According to r²SCAN, B2 InRh has a volume per atom of 16 Å³/atom. Experimentally, InRh (Pm-3m) has a volume of 16.32 Å³/atom (diffraction).

According to r²SCAN, BiPtMg₄ (space group #15) has a 400–700 nm absorption cross section per volume of a sphere in water in the small-particle limit of 15 μm²/μm³ and a 700–1350 nm absorption cross section per volume of a sphere in water in the small-particle limit of 4.5 μm²/μm³.

According to r2SCAN+rVV10, HfRa₂S₄ (space group #139) has a radium electric field gradient (Vzz) of -6.51 ×10²¹ V/m², an asymmetry parameter of the electric field gradient at Ra of 0.00, a hafnium electric field gradient (Vzz) of -3.78 ×10²¹ V/m², an asymmetry parameter of the electric field gradient at Hf of 0.00, a magnitude of e²qQ/h at the Hf site of 308 MHz and a highest Hf NQR frequency of 66.0 MHz.

According to r2SCAN+rVV10 shifted to the HSE06 gap, Cs3La2ScSe6 (space group C2/m) has a direct absorption edge (α = 1 μm⁻¹) of 3.11 eV, a theoretical absorption edge offset above Eg of 0.44 eV, a direct absorption edge (α = 10 μm⁻¹) of 3.24 eV, a linear absorption coefficient (direct transitions, 589 nm) of 0.00 per μm and an ideal solar conversion efficiency of a 0.5 micron thick PV cell without phonon-assisted absorption of 3.1 %.

At the r²SCAN level, Sn₅Pt₃Ca₂ (space group #62) shows a bulk modulus B of 92 GPa.

At the r²SCAN level, BiTi₂N (space group #194) shows an imaginary part of the interband dielectric function at 0.5 eV of 41, an imaginary part of the interband dielectric function at 0.75 eV of 41, an imaginary part of the interband dielectric function at 1 eV of 47, an imaginary part of the interband dielectric function at 1.25 eV of 37, an imaginary part of the interband dielectric function at 1.5 eV of 26 and an imaginary part of the interband dielectric function at 2 eV of 17.

At the r²SCAN level, 193Ir Mössbauer spectroscopy of Ir₄BaSe₈ (space group #12) shows a ⟨δ⟩ relative to Ir metal of -0.72 mm/s.

At the r2SCAN+U level, Ga₄MnO₈ (space group #12) shows a mean net atomic charge of Mn from Bader analysis of 2.05 e, a mean net atomic charge of Ga from Bader analysis of 1.99 e and a mean net atomic charge of O from Bader analysis of -1.25 e.

According to r2SCAN+rVV10, Ba₈Sb₅S (space group #82) has a Ba 5p electron count per atom (filled states) of 6.0, a centre of gravity of the occupied Ba 5p states with respect to the Fermi energy of -13.25 eV, a Sb 5s electron count per atom (filled states) of 1.8, a centre of gravity of the occupied Sb 5s states with respect to the Fermi energy of -7.63 eV, a Sb 5p electron count per atom (filled states) of 4.9 and a centre of gravity of the occupied Sb 5p states with respect to the Fermi energy of -0.79 eV.

According to r²SCAN, SnInIrCa (space group #12) has a bare conduction-electron plasma energy Ep of 4.47 eV, a minimum Drude plasma frequency over polarization directions of 3.37 eV, a lowest volume plasmon energy Ep of 13.29 eV, a solar absorptance at zero transmittance of 45 %, a T_vis of a 10 nm film of 32 % and a width of the hyperbolic frequency range of 0.00 eV.

According to r²SCAN, HfTaFeCo (space group F-43m) has a G-modulus of 78.2 GPa, a Young's modulus E of 205 GPa, a Poisson's ratio ν of 0.31, a theoretical density of 13.1 g/cm³, a bulk modulus of 181 GPa and a universal anisotropy of 0.10.

According to r2SCAN+rVV10, MnSbTe₂I (space group #12) has a hull distance of 10 meV per atom, a cohesion energy of 2.95 eV/atom, a theoretical density of 5.90 g/cm³ and a ΔEf with SOC of -0.399 eV/atom.

At the r2SCAN+rVV10 level, ordered AuTe₀.₅S₀.₅ (space group #8) shows an imaginary part of the interband dielectric function at 0.5 eV of 0.00, an imaginary part of the interband dielectric function at 0.75 eV of 0.01, an imaginary part of the interband dielectric function at 1 eV of 1.7, an imaginary part of the interband dielectric function at 1.25 eV of 12, an imaginary part of the interband dielectric function at 1.5 eV of 20 and an imaginary part of the interband dielectric function at 2 eV of 20.

At the r²SCAN level, Al₂Au₃CuZr₂ (space group #156) shows a N(EF) of 0.50 per eV per atom.

At the r²SCAN level, Sn₃IrRu₂Mg₃ (space group #189) shows a free-carrier plasma frequency of 3.73 eV, a √⟨v_F²⟩ of 4.66 ×10⁵ m/s, a ρ0 × λ of 17.5 ×10⁻¹⁶ Ω m², a minimum plasma frequency of 3.14 eV, a Drude plasma energy (maximum over directions) of 4.00 eV and a ρ × λ (best axis) of 15.7 ×10⁻¹⁶ Ω m².

According to r2SCAN+rVV10, C₈H₁₀N₄Se₂ (space group #15) has a bulk/shear modulus ratio of 1.81, a longitudinal sound velocity of 3.31 km s⁻¹, a transverse acoustic velocity of 1.87 km s⁻¹, an average sound velocity of 2.08 km s⁻¹, a θD of 282 K and a κ_min of 0.82 W/m-K.

According to r2SCAN+U+rVV10, BiCrO4 (space group P21/c) has a me* of 6.50 m_e.

According to r2SCAN+U+rVV10, Cu₂AsCl₆ (space group #15) has a Cu 3d electron count per atom (filled states) of 9.6, a centre of gravity of the occupied Cu 3d states with respect to the Fermi energy of -2.78 eV, an As 4s electron count per atom (filled states) of 1.6, a centre of gravity of the occupied As 4s states with respect to the Fermi energy of -9.17 eV, an As 4p electron count per atom (filled states) of 2.2 and a Cl 3p electron count per atom (filled states) of 5.4.

At the r²SCAN level, V₂LiO₆H (space group #15) shows a hole effective mass at 7 degrees from the crystallographic a direction of 2.5 m_e, an effective hole mass along a direction tilted 7° from the normal to the a–b plane of 12 m_e and a hole eff. mass (b direction) of 27 m_e.

According to r²SCAN, CdTm₂S₄ (space group #227) has a m*_DOS (electrons) of 0.26 m_e, an effective conduction band density of states (300 K) of 3.4e+18 per cm³, an energy separation to the next conduction band of 1.15 eV, a mh* of 1.0 m_e, a DOS effective mass m*_DOS (holes) of 2.6 m_e and an effective density of states at the valence band edge at 300 K of 1.1e+20 per cm³.

At the r²SCAN level, NaFeVSe3 (space group P21/m) shows a formation enthalpy of -0.9 eV/atom.

According to r²SCAN, InPt₆Mg (space group #123) has an imaginary part of the interband dielectric function at 3 eV of 13 and an imaginary part of the interband dielectric function at 5 eV of 6.3.

According to r²SCAN, ordered Sr₀.₅Ca₀.₅CdF₄ (space group #119) has a NN Cd–F separation of 2.36 angstrom, a NN Ca–F separation of 2.37 angstrom and a NN Sr–F separation of 2.45 angstrom.

According to r²SCAN, AgPdLa (space group #62) has a N(EF) of 0.48 per eV per atom.

At the r²SCAN level, VMoSb4 (space group Cm) shows a V-site μ_spin magnitude (incl. SOC) of 1.28 μB and a Mo-site μ_spin magnitude (incl. SOC) of 0.22 μB.

At the r²SCAN level, the 119Sn Mössbauer spectrum of ScGaSn (space group Cmcm) shows a Sn isomer shift relative to CaSnO₃ or SnO₂ of 2.08 mm/s, a QS(Sn) of -1.75 mm/s, a tin electric field gradient (Vzz) of 20.0 ×10²¹ V/m² and an asymmetry parameter of the electric field gradient at Sn of 0.59.

According to HSE06, Li₂CsI₂Cl (space group #63) has a theoretical band gap of 5.1 eV.

At the r²SCAN level, InZn₂Au₂ (space group #127) shows a worst-axis resistivity scaling figure of merit ρ0 × λ of 11.7 ×10⁻¹⁶ Ω m².

According to r2SCAN+rVV10, the 121Sb Mössbauer spectrum of AlSbTe3 (space group P21/m) has a δ(Sb) relative to InSb of -6.36 mm/s, an e²qQ for Sb of -2.17 mm/s, an antimony electric field gradient (Vzz) of 4.95 ×10²¹ V/m² and an asymmetry parameter of the electric field gradient at Sb of 0.23.

According to r²SCAN, Ho₃NdS₆ (space group #11) has an elastic modulus c46 of 0.0 GPa.

At the r2SCAN+rVV10 level, LaRbS₂ (space group #166) shows a magnitude of e²qQ/h at the La site of 31.2 MHz, a highest La NQR frequency of 6.68 MHz, a sulfur electric field gradient (Vzz) of 0.33 ×10²¹ V/m², an asymmetry parameter of the electric field gradient at S of 0.00, a magnitude of e²qQ/h at the S site of 0.552 MHz and a highest S NQR frequency of 0.276 MHz.

According to r²SCAN, Cu₅Pt₆Pd (space group #10) has an optical reflectivity R at 450 nm of 59 %, an optical reflectivity R at 550 nm of 67 %, an optical reflectivity R at 633 nm of 71 % and an optical reflectivity R at 650 nm of 72 %.